[r2SCAN] NiCu3Ag2 [P-3m1], -1% uniaxial strain along [0001]: softest optical mode frequency at q = 0 (negative if unstable) = 50.19 cm^-1
[PBEsol] In2GaTe2Se [No. 164], +3% biaxial strain in the (11-20) plane, other dimensions held: calculated bandgap energy = 0.00 eV
[PET-OMat-S (machine-learned potential)] Ni2Zn2Ge [No. 164]: bulk modulus K = 122 GPa
[HISS] TiAu2 [No. 139] (remark: without LO-TO splitting): maximum zone-center phonon frequency (no LO-TO splitting) = 219 cm^-1
[N12] K2HgSiS3Se [Cm]: calculated lowest direct band-gap energy E_dir = 1.521 eV
[DD-r2SCANH] Rb2Zn2OSe2 [No. 12], -1% uniaxial strain along [100]: calculated bandgap energy = 3.96 eV
[SCAN+rVV10] ZrTiTa2Mo6 [No. 38] (remark: doubtful: it includes the strain energy of another functional's geometry): mixing energy relative to TiTaMo3 and ZrTaMo3 in the Fmm2 structure = 4.542 meV per atom
[MS-B86bl] SrSnO3 [No. 74]: average volume per atom = 13.7 Å3/atom [measured: SrSnO3 (Pnma): volume 13.13 Å³/atom (diffraction)]
[LMBJ] ZrAuGa [No. 216]: calculated lowest direct band-gap energy E_dir = 0.681 eV
[HSE03] ScC2 [No. 191]: calculated bandgap energy = 0.00 eV
[HSE06] As2O2Se [No. 139]: average volume per atom = 14.0 Å3/atom
[mBEEF] KLaHf2O6 [P4/mmm], on the lattice of KLaTi2O6: calculated lowest direct band-gap energy E_dir = 4.178 eV
[HSE06] TaNb2Al [No. 123]: softest optical mode frequency at q = 0 (negative if unstable) = 152.4 cm^-1
[r2SCAN] NaLiNb2S4 [No. 164]: average volume per atom = 16.9 Å3/atom
[PET-OMat-S (machine-learned potential)] Pt5AlGa [P4/mmm]: softest optical mode frequency at q = 0 (negative if unstable) = 62.41 cm^-1
[r2SCAN+rVV10] Ge6SSeTe4 [No. 156], -3% biaxial strain in the (0001) plane, other dimensions held: ⟨dNN⟩ = 2.698 Å, shortest Te–X distance (X in the first shell) = 2.753 Å, maximum distance from Te to its first-shell neighbors = 2.756 Å
[PBEsol] CsNaMoCl6 [No. 149], +2.4% biaxial strain in the (0001) plane: softest optical mode frequency at q = 0 (negative if unstable) = 15.81 cm^-1
[DD-RSH-CAM] Na2AcLuSe4 [No. 10]: calculated lowest direct band-gap energy E_dir = 3.416 eV
[r2SCAN] Ni2PtAg3Bi6 [No. 148], +0.5% biaxial strain in the (0001) plane: out-of-plane strain normal to (0001) = -0.538 %
[r2SCAN] Ga2PSb [P3m1], +1% uniaxial strain along [1-100]: unit-cell edge length a = 4.110 Å, c-axis lattice parameter = 6.754 Å, calculated density = 4.944 g cm⁻³, ⟨dNN⟩ = 2.445 Å, shortest P–X distance (X in the first shell) = 2.371 Å, maximum distance from P to its first-shell neighbors = 2.480 Å
[PBEsol] Y2ScGaN [No. 123] (remark: without LO-TO splitting): maximum zone-center phonon frequency (no LO-TO splitting) = 472 cm^-1
[r2SCAN+D3(BJ)-ATM+SOC] Ti2W2C3 [No. 44]: average volume per atom = 11.2 Å3/atom
[LDA] CaAuH3 [No. 160]: average volume per atom = 11.5 Å3/atom
[r2SCAN+SOC] Sc2RuPd [No. 225]: average volume per atom = 16.9 Å3/atom
[LDA] CsIn2 [No. 74]: average volume per atom = 33.4 Å3/atom
[HISS] reidite (ZrSiO4) [I41/a]: calculated lowest direct band-gap energy E_dir = 7.060 eV
[PET-MAD-S 1.6 (machine-learned potential)] Ga2In3As3Sb2 [No. 44]: ΔHf = -0.30 eV atom⁻¹
[HSE06] Mn3Co5RuBi3 [Imm2]: average volume per atom = 15.8 Å3/atom
[MS-PBEl] Ba2PdAuP2 [No. 187]: ΔHf = -0.95 eV atom⁻¹
[HSE06+D3] Hg2SbPO4I2 [No. 6] (remark: doubtful: the cell and its end members may not have kept one structure): mixing energy relative to HgSbO2I and HgPO2I in the P21/m structure = 23.69 meV per atom
[HSE06] SnGeSi4 [P3m1]: calculated lowest direct band-gap energy E_dir = 0.910 eV
[HSE06] PdPtAuCu2 [No. 8], at 10 GPa: calculated bandgap energy = 0.00 eV